crystal & space group & system & functional & result & lab value \\
\hline
gallium monosulfide & C2/m & - & HSE06 & calculated least direct gap 2.78 eV & GaS (P63/mmc): smallest direct gap = 2.83 eV (single crystal, 298 K, peak position, possibly excitonic, reflection peak) \\
B$_4$Ba$_3$O$_{17}$Si$_4$ & P-1 & - & r²SCAN & calculated least direct gap 5.78 eV & - \\
Ba2BiAt & P63/mmc & - & HSE06 & calculated least direct gap 1.58 eV & - \\
F$_5$HgNi & C2/m & - & r2SCAN+U & calculated least direct gap 1.30 eV & - \\
As$_2$CLi$_3$Mn$_2$ & C2/m & - & r²SCAN & calculated least direct gap 1.33 eV & - \\
elpasolite F$_6$NaRb$_2$Y & - & - & HSE06 & calculated least direct gap 8.70 eV; density 3.72 g/cm³; energy above competing phases -3 meV/atom & - \\
stannite-type CdCu$_2$GeTe$_4$ & - & - & r²SCAN & calculated least direct gap 0.16 eV & - \\
BaSi2O2N2 & Cmc21 & - & PBE & calculated least direct gap 3.15 eV & - \\
FeNbV2O7 & P-1 & - & r2SCAN+U & calculated least direct gap 0.82 eV & - \\
Cu3Be2I7 & C2 & no spin & HSE06+D3 & calculated least direct gap 3.78 eV; density 5.51 g/cm³ & - \\
AlBaLiSb$_2$ & P3m1 & - & HSE06 & calculated least direct gap 0.26 eV & - \\
cubic Th3P4-type trititanium tetranitride & - & - & r²SCAN & calculated least direct gap 0.52 eV & - \\
Cu2Mn3F10 & P-1 & - & r2SCAN+U & calculated least direct gap 0.90 eV & - \\
KNi2AlO6 & Cm & - & HSE06 & calculated least direct gap 3.45 eV & - \\
sodium metaniobate (phase Q) & - & - & HSE06 & calculated least direct gap 3.84 eV & optical gap = 3.52 eV (at an unstated temperature, from a diffuse-reflectance Tauc plot, on a powder) \\
BaN$_2$OW & Pc & - & HSE06 & calculated least direct gap 1.90 eV & - \\
Ba2P2S6 & P21/c & - & HSE06 & calculated least direct gap 4.30 eV & band gap = 4.3 eV (powder, 295 K, UV-vis diffuse reflectance) \\
lithium platinate & C2/m & - & r2SCANh & calculated least direct gap 3.46 eV; density 7.75 g/cm³; energy above competing phases -79 meV/atom & band gap = 2.3 eV (UV-visible reflectance) \\
sodium metaborate & Pnma & - & r²SCAN & calculated least direct gap 5.02 eV & - \\
HfO$_5$W & P4/nmm & - & HSE06 & calculated least direct gap 4.08 eV; density 7.06 g/cm³; energy above competing phases 83 meV/atom & - \\
BeLiSb & P6$_3$mc & - & HSEsol & calculated least direct gap 1.67 eV; density 4.65 g/cm³; energy above competing phases 14 meV/atom & - \\
Si2O3(CO3) & C2 & - & r2SCAN0 & calculated least direct gap 8.34 eV; density 1.98 g/cm³; energy above competing phases 88 meV/atom & - \\
AgF$_5$Fe$_2$O & Pmma & - & r2SCAN+U & calculated least direct gap 2.99 eV & - \\
Se$_3$SnZr & Pnma & - & HSE06 & calculated least direct gap 1.19 eV; calculated band gap with spin-orbit coupling 1.17 eV & band gap = 1.0 eV (orthorhombic needle-like phase, single crystal, 300 K, spectroscopic ellipsometry) \\